## α-Sn in Fd-3m
LDA results
mean atomic volume: 33.0 Å^3/atom
measured: volume = 34.19 Å³/atom (diffraction)

## ordered WS0.5Se0.5Te in P3m1, neutral tellurium-on-tungsten antisite defect (TeW) (next to 3 S and 3 Te), 24-atom simulation cell
r²SCAN results
remark: doubtful
total spin magnetic moment of the cell: 0.231 Bohr magnetons
maximum local spin moment: 0.055 Bohr magnetons

## Hf1 O2 in P42/nmc, niobium incorporated on the hafnium sublattice (NbHf), sublattice concentration 1/8
r²SCAN results
calculated widest band gap in the vicinity of the Fermi level: 3.303 eV
calculated energy gap between occupied and unoccupied states: 0.379 eV
measured: undoped Hf1 O2 (phase not stated): band gap = 5.8 eV

## In2 La1 N3 in P-3m1, neutral interstitial nitrogen (N_i), 24-atom cell, chemical potentials of the pure elements
GGA-PBEsol results
formation enthalpy: 2.22 eV

## cubic antiperovskite Na3OBr
GGA-PBE results
electron effective mass: 0.30 m0

## cubic perovskite CaSnO3
rigid-ion Morse (force field) results
bulk elastic modulus: 159 GPa
measured: CaSnO3 (GdFeO3-type perovskite, Pnma): bulk modulus = 163 GPa (isothermal, from high-pressure compression)

## Co1 Ni1 Pd2 in R3m
LDA results
net spin moment: 0.79 μB/atom

## C1 Ge1 Si2(11-20) in P3m1, 3.4-Å-thick slab
PET-OMat-S (machine-learned potential) results
surface formation energy: 0.41 J/m^2